Computed values

Rh, (311) film, about 11 Å thick, with Ru for the outermost Rh by DFT-PBE → density of states within about 0.2 eV of the Fermi energy 1.553 states/eV per atom
B20 ruthenium monosilicide (001) surface, 9.5 Å thick by RPBE → workfunction 4.64 eV
In5GaTe6, sheet by DFT-r2SCAN → directional harmonic mean hole mass ⟨1/m<sub>h</sub>*⟩⁻¹ 8.485 m₀
C16 Zr<sub>2</sub>Fe (101) surface, 10.4 Å thick by DFT (LDA) → workfunction 4.03 eV
C6 Mo3 Ta2 Zr1 in P2/m by DFT-PBEsol → density of states within about 0.4 eV of the Fermi energy 0.412 states/eV per atom
WSSe in Cm, sheet, 1 layer by r2SCAN+D3(BJ) (remark: doubtful) → electron affinity 3.68 eV
Hf1 N3 Nb1 Ti1 in Imm2, V<sub>Hf</sub><sup>×</sup>, 30-atom supercell, referenced to the pure elements by DFT-PBEsol (remark: doubtful) → defect formation energy 2.71 eV
Co1 Rh1 (11-20) surface in P-6m2, 9.2 Å thick by DFT-PBE → workfunction 4.14 eV
In1 S8 Zn7 in Cm, near pair by DFT-HSE06 → calculated widest DOS gap near the Fermi level E<sub>F</sub> 1.331 eV, calculated occupied-unoccupied gap 0.951 eV
Al3 As3 Bi1 Ga1 in R3m by PET-OMat-S (machine-learned potential) → cell volume per atom 25.9 Å³/atom
Na3BiO4 in P2/c, Zr substituting for Bi, 1 in 4 by r2SCAN+rVV10 → calculated widest DOS gap near the Fermi level E<sub>F</sub> 2.291 eV, calculated occupied-unoccupied gap 0.236 eV [experiment: undoped Na3BiO4 (monoclinic, P2/c): band gap 2.61 eV (powder)]
3C-aluminium nitride (110) surface, 10.8 Å thick by DFT-PBE → electron affinity 2.87 eV [experiment: AlN (phase not stated): electron affinity 1.9 eV (clean surface, approximate)]
La1 O2 Rb1 (11-20) surface in R-3m, 5.6 Å thick by PET-OMat-S (machine-learned potential) → surface energy per unit area 0.81 J m-2
ordered Si<sub>2.5</sub>Ge<sub>0.5</sub>C<sub>2</sub> in P1 by PET-OMat-S (machine-learned potential) → cell volume per atom 12.5 Å³/atom
Mo3 S3 Se3 Te2 W1 in Pm, V<sub>Se</sub><sup>×</sup> (site 3 of 3), 24-atom supercell, referenced to the pure elements by MACE-MPA-0+D3(BJ) (machine-learned potential) → defect formation energy 2.89 eV
Pd1 Pt1 S2 Te2 in Pm, V<sub>S</sub><sup>×</sup> (next to 2 Pd and 1 Pt), simulation box of 24 atoms by PBE+D3(BJ) → mean outward displacement of first-shell atoms from the defect site 0.047 Å, maximum host-atom displacement 0.230 Å
Co1 Fe1 Ni1 (11-20) surface in P3m1, 4.9 Å thick by DFT-PBEsol → density of states within about 0.2 eV of the Fermi energy 1.248 states/eV per atom, electron spin polarization in an energy window around E<sub>F</sub> -69.75 %, largest local spin magnetic moment μ<sub>spin</sub> 2.890 μB
S2 Se2 Sn1 Ti1 in Cm, freestanding sheet, 1L by PBE+D3(BJ) → heat of formation -0.69 eV per atom
ordered AlP<sub>0.6</sub>As<sub>0.4</sub> (11-20) surface in R3m, 5.9 Å thick by DFT-PBEsol → mean nearest-neighbour distance 2.373 Å, film thickness measured between the outermost atomic centers 4.520 Å, shortest interatomic distance 2.323 Å
Al5 Au1 Cu4 in Cm by PET-OMat-S (machine-learned potential) → modulus of rigidity (Hill average) 50.60 GPa, isotropic Young's modulus in the Voigt–Reuss–Hill (VRH) scheme 131.3 GPa, VRH Poisson's ratio 0.297, polycrystalline longitudinal sound velocity 5.159 km s⁻¹, aggregate shear-wave velocity V<sub>S</sub> 2.771 km s⁻¹, elastic Debye temperature θ<sub>D</sub> 375.5 K
ordered Hf<sub>0.5</sub>Ti<sub>0.5</sub>Si (11-20) surface in R-3m, 5.7 Å thick by DFT-PBEsol → mean nearest-neighbour distance 2.510 Å, film thickness measured between the outermost atomic centers 4.279 Å, shortest interatomic distance 2.411 Å
Mg4 S1 Se2 Te1 in I-42m by PET-MAD-S 1.6 (machine-learned potential) → cell volume per atom 27.0 Å³/atom
β-YPS (110) surface in C2/m, 10.7 Å thick by DFT-PBE (remark: doubtful: it includes the strain energy of another functional's geometry) → surface energy per unit area 0.90 J m-2
tetragonal WSi2 in I4/mmm, neutral H interstitial, 27-atom cell by DFT-PBE → density of states within about 0.4 eV of the Fermi energy 0.154 states/eV per atom